beta-Si3N4 (P63/m), +2% biaxial strain in the (10-10) plane, other dimensions held by HSE06@PBE => calculated bandgap 5.38 eV; vs observed: unstrained Si3N4 (amorphous): band gap 5.0 eV (298 K)
HfWO5 (hafnium tungsten oxide) (C2, no. 5), under 8 GPa by DFT-PBEsol => calculated bandgap 2.62 eV
NaSc2CuO4 (sodium scandium copper oxide) (C2/m, no. 12) by WC => calculated bandgap 2.71 eV
wurtzite AlSb (P63mc) by GW (G0W0@PBEsol) => calculated bandgap 1.64 eV; vs observed: AlSb (F-43m): band gap 1.6 eV